Compound	Space group	System	Functional	Remark	Result	measured
CI2Se4	Pna21, No. 33	external pressure of 6 GPa	HISS	doubtful	hole mass (harmonic mean over directions) 1.374 m_e	-
Ta5Sn	Cmmm	-	PBEsol	-	lowest optical phonon at the zone centre (negative if imaginary) 65.11 cm⁻¹	-
Pt6GaSn	Fm-3m, No. 225	external pressure of 3 GPa	MS2	-	density of states within about 0.2 eV of the Fermi level 0.481 states/eV per atom	-
C4H6O2	Fdd2	-	HSE06+D3	-	longest distance from H to its first shell of neighbours 1.094 Å	-
CsO2I	C2/c	-	HSEsol	-	onset of strong absorption (10 per μm) 4.977 eV; reflectance at 589 nm 12.29 %; refractive index at 589 nm 2.079; extinction coefficient at 589 nm 0.000; refractive index at 193 nm 1.788; extinction coefficient at 193 nm 1.177	-
Ca4Au2O	P21/m	-	vdW-DF-C09	doubtful: it includes the strain energy of another functional's geometry	energy of formation -1.3 eV per atom	-
Co2Cu3Ni3	Pm, No. 6	-	PBEsol	-	net moment 0.6 μB per atom	-
CdBeSeTe	R3m, No. 160	-	PBEsol+D3(BJ)	-	energy of formation -0.3 eV per atom	-
CsLaCdTe3	Cmcm, No. 63	+0.75% [100] uniaxial strain	PBEsol	-	volume 39 Å³ per atom	unstrained CsLaCdTe3 (Cmcm): volume = 39.28 Å³/atom (293 K, diffraction)
WSe2	P-6m2	at 8 GPa	GFN1-xTB (tight binding)	-	mean electron mass 0.47 electron masses	-
NiAgB2F8	P-3m1, No. 164	in the PdAgB2F8 lattice	optB88-vdW	-	net moment 0.1 μB per atom	-
CH3Cl3Sn	Pnma, No. 62	-	GLLB-SC	-	hole mass (harmonic mean over directions) 1.565 m_e	-